First-principles data

With GGA-PBE, we obtain for a (11-20) film of Cs2O (about 8 Å thick, with Rb for the outermost Cs) a computed band gap of 0.4 eV.

With PBE+D3(BJ), we obtain for an Au1 In2(111) slab (space group Fm3̄m, No. 225) (15.1 Å slab) a computed band gap of 0.0 eV. As measured, bulk Au1 In2 (Fm-3m) has a band gap of 0 eV (a metal, no gap).

Calculations on delta-GaSe (space group P6₃mc, No. 186) with HSE06@PBE yield a computed band gap of 1.7 eV. Experimentally, GaSe (P63mc) has a band gap of 2.3 eV (film, 3 layers, 77 K, scanning tunnelling spectroscopy).

With GGA-PBE, we obtain for ordered Ga₀.₅Al₀.₅As (space group P3m1, No. 156) a computed band gap of 0.9 eV.

With r²SCAN, we obtain for a 2D form of Mo1 S3 Te1 V1 (space group Pm, No. 6) (1 ML) a computed band gap of 0.0 eV.

Calculations on hexagonal Y₂O₂S with HSE06@PBE yield a computed band gap of 4.2 eV. As measured, it has a band gap of 4.6 eV.

With HSE06@PBE, we obtain for an orthorhombic InS(001) slab (space group Pnnm, No. 58) (7.9 Å slab) a computed band gap of 1.9 eV. Experimentally, bulk InS (β, orthorhombic, Pnnm) has a band gap of 2.07 eV (indirect).

With HSE06@PBE, we obtain for a 2D form of ordered Sn₀.₅Ge₀.₅Se₀.₂₅Te₀.₇₅ (space group Pm, No. 6) (1 ML) (remark: doubtful: the step to a band edge, which was taken from another method's bands, may not hold here) a computed band gap of 0.6 eV.

With GGA-PBEsol, we obtain for the (100) surface of TiVGeSi3 (space group C2) (6.2 Å film) a computed band gap of 0.0 eV.

Calculations on Cs2PdF6 (space group Fm-3m) with HSE06@PBE yield a computed band gap of 4.5 eV.

Calculations on a sheet of Sn2Si2S2Te3Se3 with HSE03 yield a computed band gap of 0.0 eV.

With r²SCAN, we obtain for antifluorite K2Se (space group Fm-3m) a computed band gap of 2.5 eV.

With PW91, we obtain for graphite (C) (space group P6₃/mmc, No. 194) a computed band gap of 0.0 eV. In experiments on C (P63/mmc), the band gap is 0.0 eV (graphite, 0 K).

With GGA-PBE, we obtain for a thin film exposing the (100) face of Al2 O3 (approx. thickness 12 Å, In instead of the outermost Al) a computed band gap of 3.1 eV.

Calculations on a sheet of alpha-GeSe (space group Pnma) (2 layers) with rev-vdW-DF2 yield a computed band gap of 1.0 eV. Measurements on GeSe (Pnma) find a band gap of 1.26 eV (nanostructure, 4 layers, diffuse reflectance).

Calculations on an Ag1 Au1(101̄0) slab (space group R3̄m, No. 166) (5.1 Å slab) with WC yield a computed band gap of 0.0 eV.

Calculations on Si2 Sn1 (space group P1̄, No. 2) with HSE yield a computed band gap of 0.8 eV.

Calculations on a 2D form of alpha-TeI (1 ML) with PBE0@PBE yield a computed band gap of 2.2 eV. Experimentally, bulk TeI (α, P-1) has a band gap of 1.32 eV (single crystal, 300 K, direct, optical absorption).

Calculations on an Al1 N3 Sc2(001) slab (space group Immm, No. 71) (9.2 Å slab) with vdW-DF2 yield a computed band gap of 1.0 eV.

With SCAN, we obtain for a (001) film of TiSi2 (about 9 Å thick, with Ta for the outermost Ti) a computed band gap of 0.0 eV.

Calculations on a Ga1 P1(110) slab (9.6 Å slab) with RPBE yield a computed band gap of 1.2 eV. Experimentally, Ga1 P1 (F-43m) has a band gap of 2.25 eV (p-type).

With DFT-LDA, we obtain for C2 Ti1 W1 (space group R3̄m, No. 166) a computed band gap of 0.0 eV.

Calculations on a 2D form of ordered Sn₀.₅Ge₀.₅Se (space group Pmc2₁, No. 26) (1 ML) with PBE0@PBE yield a computed band gap of 2.0 eV.

With HSE, we obtain for a 2D form of Ge4 H1 (Br substituted for the outermost H atoms) a computed band gap of 0.9 eV.